DFT results

We ran PBEsol on Zn3SSeTe in Imm2 and found that its cell length a is 4.035 Å, its cell length b is 4.036 Å, its lattice parameter c is 16.97 Å, its ρ is 5.224 g/cc and its average nearest-neighbor distance ⟨d_NN⟩ is 2.431 Å.
When GeSn4S2Te3 in I4mm (at 0.5 GPa) is calculated with r2SCAN, the cell length a is 4.316 Å, the lattice parameter c is 30.78 Å, the ρ is 5.761 g/cc, the average nearest-neighbor distance ⟨d_NN⟩ is 2.798 Å, the min. Te–1NN distance is 2.958 Å and the longest center-to-vertex distance in the Te coordination polyhedron is 3.661 Å.
When Cr3SbF12 in Im-3m is calculated with PBE+U, the cell length a is 8.045 Å.
We ran PBE+U on LiV2F7 in C2/c and found that its cell length a is 17.56 Å, its cell length b is 4.929 Å, its lattice parameter c is 5.596 Å and its β (conventional cell) is 91.80 deg.
When V2Se5 in I4/mmm is calculated with PBEsol, the cell length a is 6.386 Å, the lattice parameter c is 11.48 Å, the ρ is 3.523 g/cc, the average nearest-neighbor distance ⟨d_NN⟩ is 2.303 Å, the min. Se–1NN distance is 2.252 Å and the longest center-to-vertex distance in the Se coordination polyhedron is 2.341 Å.
When CrCoNi2B4 in Pm ((001) plane strained biaxially by +0.75%) is calculated with PBE, the cell length a is 4.060 Å, the cell length b is 3.017 Å, the lattice parameter c is 5.321 Å, the ρ is 6.919 g/cc, the average nearest-neighbor distance ⟨d_NN⟩ is 1.967 Å and the min. Cr–1NN distance is 2.135 Å.
We ran PBE+D3(BJ) on ZrSnSSe3 in P3m1 and found that its cell length a is 3.759 Å, its lattice parameter c is 11.98 Å, its ρ is 5.425 g/cc, its average nearest-neighbor distance ⟨d_NN⟩ is 2.661 Å, its min. Se–1NN distance is 2.707 Å and its longest center-to-vertex distance in the Se coordination polyhedron is 2.709 Å.
We ran PBEsol on α-aluminum arsenate ((0001) plane strained biaxially by +4.5%) and found that its cell length a is 5.277 Å, its lattice parameter c is 11.13 Å, its ρ is 3.080 g/cc, its average nearest-neighbor distance ⟨d_NN⟩ is 1.707 Å, its min. Al–1NN distance is 1.760 Å and its longest center-to-vertex distance in the Al coordination polyhedron is 1.761 Å. Experimentally, unstrained AlAsO4 (P3121) has a = 5.03, c = 11.234 Å (diffraction) and a density of 3.25 g/cm³.
When GeSiO4 in Cmmm (+2% biaxial strain in the (001) plane) is calculated with PBEsol, the cell length a is 6.183 Å, the cell length b is 6.251 Å, the lattice parameter c is 2.755 Å, the ρ is 5.136 g/cc, the average nearest-neighbor distance ⟨d_NN⟩ is 1.822 Å and the min. Si–1NN distance is 1.794 Å.
When BiRuO3 in R3c is calculated with PBEsol, the cell length a is 5.735 Å, the lattice parameter c is 12.41 Å, the ρ is 10.09 g/cc, the average nearest-neighbor distance ⟨d_NN⟩ is 2.098 Å, the min. Bi–1NN distance is 2.355 Å and the longest center-to-vertex distance in the Bi coordination polyhedron is 2.442 Å.
We ran PBE on InGa2AlSb4 in Cm (+1.5% uniaxial strain along [100]) and found that its cell length a is 15.05 Å, its cell length b is 4.462 Å, its lattice parameter c is 7.728 Å, its ρ is 4.998 g/cc, its average nearest-neighbor distance ⟨d_NN⟩ is 2.720 Å and its min. Al–1NN distance is 2.712 Å.
We ran PBE+D3(BJ) on WMo3Se3S3Te2 in Pm and found that its cell length a is 5.650 Å, its cell length b is 3.283 Å, its lattice parameter c is 12.91 Å, its ρ is 7.350 g/cc, its average nearest-neighbor distance ⟨d_NN⟩ is 2.484 Å and its β (conventional cell) is 90.54 deg.
We ran PBEsol on K6MnSe4 in P6_3mc ((0001)-layered antiferromagnetic order) and found that its cell length a is 10.14 Å, its lattice parameter c is 7.870 Å, its ρ is 2.867 g/cc and its average nearest-neighbor distance ⟨d_NN⟩ is 2.930 Å. In the lab, K6MnSe4 (P63mc) shows a = 10.263, c = 7.885 Å (diffraction).
When WReSSe3 in P3m1 is calculated with PBE+D3(BJ), the cell length a is 3.259 Å, the lattice parameter c is 12.47 Å, the ρ is 9.251 g/cc and the average nearest-neighbor distance ⟨d_NN⟩ is 2.483 Å.
We ran PBE+D3(BJ) on TiMoSe4 in P-6m2 (+0.75% uniaxial strain parallel to [0001]) and found that its cell length a is 3.353 Å, its lattice parameter c is 12.60 Å, its ρ is 6.223 g/cc, its average nearest-neighbor distance ⟨d_NN⟩ is 2.540 Å, its min. Mo–1NN distance is 2.542 Å and its longest center-to-vertex distance in the Mo coordination polyhedron is 2.542 Å.
We ran PBEsol on RbNaO in P4/nmm and found that its cell length a is 4.560 Å, its lattice parameter c is 6.422 Å, its ρ is 3.095 g/cc and its average nearest-neighbor distance ⟨d_NN⟩ is 2.341 Å.
When CuAlCr4S8 in F-43m is calculated with PBE, the cell length a is 9.963 Å, the ρ is 3.728 g/cc and the average nearest-neighbor distance ⟨d_NN⟩ is 2.321 Å. Measurements on it find a = 9.903 Å (cubic breathing pyrochlore (A-site ordered spinel), 25 K, powder XRD).
We ran PBE+U on Mn2CoB2O6 in Pnnm and found that its cell length a is 4.627 Å, its cell length b is 5.638 Å and its lattice parameter c is 8.875 Å.
When CaRe2PAs in P3m1 (at a pressure of 4 GPa) is calculated with PBE, the cell length a is 3.948 Å, the lattice parameter c is 6.979 Å, the ρ is 9.136 g/cc, the average nearest-neighbor distance ⟨d_NN⟩ is 2.469 Å and the mean radius of the first coordination shell around the rhenium site is 2.528 Å.
We ran PBE on aluminum nitride in F-43m and found that its cell length a is 4.401 Å, its ρ is 3.194 g/cc, its average nearest-neighbor distance ⟨d_NN⟩ is 1.906 Å, its min. N–1NN distance is 1.906 Å and its longest center-to-vertex distance in the N coordination polyhedron is 1.906 Å. Experiment gives it a = 4.38 Å (zincblende). Experiment gives AlN (wurtzite, P63mc) a density of 3.26 g/cm³ (300 K).
We ran PBEsol on PdPt3Ni4Si8 in Pm and found that its cell length a is 7.880 Å, its cell length b is 3.459 Å, its lattice parameter c is 7.883 Å, its ρ is 8.928 g/cc, its average nearest-neighbor distance ⟨d_NN⟩ is 2.330 Å and its β (conventional cell) is 94.84 deg.
When NbTi3O8 in C2/m (+1.2% uniaxial strain along [100]) is calculated with PBE, the cell length a is 9.526 Å, the cell length b is 5.972 Å, the lattice parameter c is 4.673 Å, the ρ is 4.554 g/cc, the average nearest-neighbor distance ⟨d_NN⟩ is 1.983 Å and the min. Nb–1NN distance is 2.001 Å.
We ran PBE on SnMoO4F2 in Pmmm (at a pressure of 4 GPa) and found that its cell length a is 3.817 Å, its cell length b is 4.090 Å, its lattice parameter c is 7.771 Å, its ρ is 4.335 g/cc, its average nearest-neighbor distance ⟨d_NN⟩ is 1.904 Å and its min. F–1NN distance is 2.045 Å.
We ran PBEsol on tungsten trisulfide in P6/mmm (at a pressure of 4 GPa) and found that its cell length a is 8.875 Å, its lattice parameter c is 4.576 Å, its ρ is 4.469 g/cc, its average nearest-neighbor distance ⟨d_NN⟩ is 2.295 Å and its shortest interatomic distance involving W is 2.288 Å.